Simulation summary

Q: What does PBEsol give for Na2PO8Br (P3) (remark: doubtful)?
A: The E_f is -0.92 eV/atom.

Task: estimate the PBEsol result for PbCd2Se3 (Imm2).
Answer: E_f -0.45 eV/atom

Task: estimate the PBEsol result for KCu4Se3 (P4/mmm).
Answer: E_f -0.36 eV/atom

Task: estimate the PBE result for Na2MnF4 (I4/mmm) (remark: doubtful: it includes the strain energy of another functional's geometry).
Answer: E_f -2.45 eV/atom

Task: estimate the PET-MAD-S 1.6 (machine-learned potential) result for Si2C3 (R3m) (remark: doubtful: it includes the strain energy of another functional's geometry).
Answer: E_f 0.41 eV/atom

Task: estimate the LDA result for GeAs2S2Te2 (R3m).
Answer: E_f -0.01 eV/atom

Task: estimate the MACE-MPA-0 (machine-learned potential) result for cubic SrTiO3 (Pm-3m).
Answer: E_f -3.30 eV/atom
Experimentally, it has a formation enthalpy of -397 kcal/mol (perovskite, 298 K).

Task: estimate the MACE-MPA-0 (machine-learned potential) result for RuCo3Si8 (C2/m).
Answer: E_f -0.42 eV/atom

Q: What does PBE give for TbFe6Ga6 (Immm)?
A: The E_f is -0.31 eV/atom.

Task: estimate the LDA result for Mn2AuPdNi4 (Pmmm) (remark: doubtful: it includes the strain energy of another functional's geometry).
Answer: E_f 0.02 eV/atom

Task: estimate the SevenNet-l3i5 (machine-learned potential) result for TaNb2C3 (Amm2).
Answer: E_f -0.15 eV/atom

Task: estimate the SevenNet-l3i5 (machine-learned potential) result for In2GaAlAs4 (R3m).
Answer: E_f -0.31 eV/atom

Task: estimate the r2SCAN result for CrAsO4 (I-4).
Answer: E_f -1.49 eV/atom
In the lab, CrAsO4 (phase not stated) shows a formation enthalpy of -1062.1 kJ/mol, or -1.8347 eV/atom (298.15 K).

Q: What does PET-OMat-S (machine-learned potential) give for Au2CuCl3 (P-3m1)?
A: The E_f is -0.09 eV/atom.

Q: What does PET-OMat-S (machine-learned potential) give for WMo3 (P-1)?
A: The E_f is -0.01 eV/atom.

Q: What does r2SCAN give for Cs4BiNbI12 (R-3m)?
A: The E_f is -1.28 eV/atom.

Q: What does PBE give for Na6TaNbO16 (C2)?
A: The E_f is -1.38 eV/atom.

Task: estimate the LAK result for Si5C4Ge (R3m) (remark: doubtful: it includes the strain energy of another functional's geometry).
Answer: E_f 0.06 eV/atom

Q: What does PBE give for Ag2Cu3PdSn2 (Pm)?
A: The E_f is -0.06 eV/atom.

Q: What does PBE give for HfZrO4 (Pc)?
A: The E_f is -3.49 eV/atom.

Task: estimate the PBE result for InGaPAs (Pmm2).
Answer: E_f -0.28 eV/atom

Task: estimate the vdW-DF-cx result for TiSnS3Se (P3m1) (remark: doubtful: it includes the strain energy of another functional's geometry).
Answer: E_f -0.90 eV/atom

Task: estimate the LDA result for VWO5 (I4mm) (remark: doubtful: it includes the strain energy of another functional's geometry).
Answer: E_f -2.39 eV/atom

Task: estimate the rev-vdW-DF2 result for Al2B4N3As3 (P3m1).
Answer: E_f 0.16 eV/atom

Task: estimate the vdW-DF2 result for SnSi7 (Cm) (remark: doubtful: it includes the strain energy of another functional's geometry).
Answer: E_f 0.17 eV/atom

Task: estimate the PET-OMat-S (machine-learned potential) result for SnPtS4 (P2/m) (remark: doubtful: it includes the strain energy of another functional's geometry).
Answer: E_f -0.38 eV/atom

Task: estimate the PBE result for Li2CoNiO4 (P-3m1).
Answer: E_f -1.36 eV/atom

Task: estimate the PBEsol result for MnCo4Ni3 (P-4m2) (remark: doubtful: it includes the strain energy of another functional's geometry).
Answer: E_f 0.03 eV/atom

Q: What does PET-OMat-S (machine-learned potential) give for AgCuBr2 (P-4m2) (remark: doubtful: it includes the strain energy of another functional's geometry)?
A: The E_f is -0.31 eV/atom.

Task: estimate the r2SCAN result for paraelectric LiNbO3 (R-3c) (remark: doubtful: it includes the strain energy of another functional's geometry).
Answer: E_f -2.68 eV/atom
When LiNbO3 (rhombohedral, R3c) is measured, the formation enthalpy is -1342 kJ/mol, or -2.782 eV/atom (powder, 298 K, oxide melt solution calorimetry with thermochemical cycle).

Task: estimate the SevenNet-l3i5 (machine-learned potential) result for NaLiTaNbO6 (R3).
Answer: E_f -2.55 eV/atom

Task: estimate the r2SCAN result for MgCd3O4 (Pm-3m) (remark: doubtful: it includes the strain energy of another functional's geometry).
Answer: E_f -1.60 eV/atom